Formula & Symmetry & Case & lab value & Functional & Remark & Result \\
\hline
Ti3Cr2N5 & R-3m & carbon on the nitrogen site (next to 6 Ti), 20% C & - & DFT-PBE & not the ground state & a 3.006 Å; unit cell dimension c 36.16 Å; mean distance between the dopant and its 6 nearest neighbours 2.127 Å; atomic volume change ΔΩ/Ω0 1.352 % \\
A-type Sc2O3 & - & - & Sc2O3 (Ia-3): density 3.88 g/cm³ & DFT-r2SCAN & - & a 3.376 Å; unit cell dimension c 5.613 Å; density ρ 4.133 g/cm3; average nearest-neighbour interatomic distance 2.107 Å; minimum interatomic distance 2.034 Å \\
BaHfCCl & R3m & strontium on the barium site, 25% Sr & - & DFT-PBE & - & a 3.572 Å; unit cell dimension c 22.43 Å; mean distance between the dopant and its 3 nearest neighbours 2.775 Å; atomic volume change ΔΩ/Ω0 -1.353 % \\
HfTiV2O8 & Pm & chlorine on the oxygen site (site 6 of 8), 6.25% Cl & - & DFT-PBEsol & - & a 5.908 Å; lattice parameter b 3.728 Å; unit cell dimension c 9.205 Å; mean distance between the dopant and its 2 nearest neighbours 2.341 Å; atomic volume change ΔΩ/Ω0 1.861 % \\
NaLiAg2Cl4 & Pmm2 & - & - & DFT-PBEsol & - & a 3.856 Å; lattice parameter b 5.395 Å; unit cell dimension c 7.639 Å \\
PbHfO3 & Pnma & - & - & DFT-PBEsol & - & a 5.782 Å; lattice parameter b 8.163 Å; unit cell dimension c 5.779 Å; density ρ 10.56 g/cm3; average nearest-neighbour interatomic distance 2.171 Å; minimum interatomic distance 2.075 Å \\
GeSi2N4 & Cc & boron on the germanium site, 1 in 4 & - & DFT-PBEsol & - & a 6.468 Å; lattice parameter b 9.184 Å; unit cell dimension c 5.618 Å; mean distance between the dopant and its 4 nearest neighbours 1.592 Å; atomic volume change ΔΩ/Ω0 -3.973 % \\
GaAlAs2 & P3m1 & - & - & DFT-PBEsol & - & a 4.000 Å; unit cell dimension c 6.586 Å; density ρ 4.486 g/cm3; average nearest-neighbour interatomic distance 2.453 Å; average distance between Ga and its 4 nearest neighbours 2.457 Å \\
Si4C3Ge & Amm2 & - & - & DFT-PBEsol & - & a 3.166 Å; lattice parameter b 6.678 Å; unit cell dimension c 9.469 Å \\
α-ZrSi & Pnma & - & a = 6.968, b = 3.778, c = 5.291 Å (diffraction, on the paper's own axes), density 5.56 g/cm³ (B27 orthorhombic) & DFT-PBEsol & - & a 6.948 Å; lattice parameter b 3.775 Å; unit cell dimension c 5.280 Å; density ρ 5.723 g/cm3; average nearest-neighbour interatomic distance 2.589 Å; minimum interatomic distance 2.458 Å \\
Ag & Fm-3m & - & a = 4.08 Å (photographic X-ray diffraction), density 10.5 g/cm³ (pure) & DFT-PBEsol & - & a 4.051 Å; density ρ 10.78 g/cm3; average nearest-neighbour interatomic distance 2.865 Å; minimum interatomic distance 2.865 Å \\
PtSe2 & - & arsenic on the selenium site in a sheet, 1 in 24 & - & DFT-PBEsol & - & a 3.711 Å; distance between the outermost atomic planes 2.640 Å; mean distance between the dopant and its 3 nearest neighbours 2.447 Å; relative change in area per atom 0.652 % \\
cubic perovskite SrNbO3 & Pm-3m & - & a = 4.02 Å (cubic perovskite) & DFT-PBEsol & - & a 4.012 Å; density ρ 5.875 g/cm3; average nearest-neighbour interatomic distance 2.172 Å; average distance between Sr and its 12 nearest neighbours 2.837 Å \\
HfZrSi2O8 & I-4m2 & Bi substituting for Si (site 1 of 2), 1 in 6 & - & DFT-PBE & - & a 6.688 Å; unit cell dimension c 6.193 Å; mean distance between the dopant and its 4 nearest neighbours 2.069 Å; atomic volume change ΔΩ/Ω0 3.706 % \\
SnO & Pmmn & under -1.6% of biaxial strain in the (100) plane & - & rev-vdW-DF2 & - & a 3.777 Å; lattice parameter b 3.931 Å; unit cell dimension c 4.672 Å \\
NbW2CN2 & P3m1 & - & - & DFT-PBE & - & a 2.927 Å; unit cell dimension c 8.620 Å \\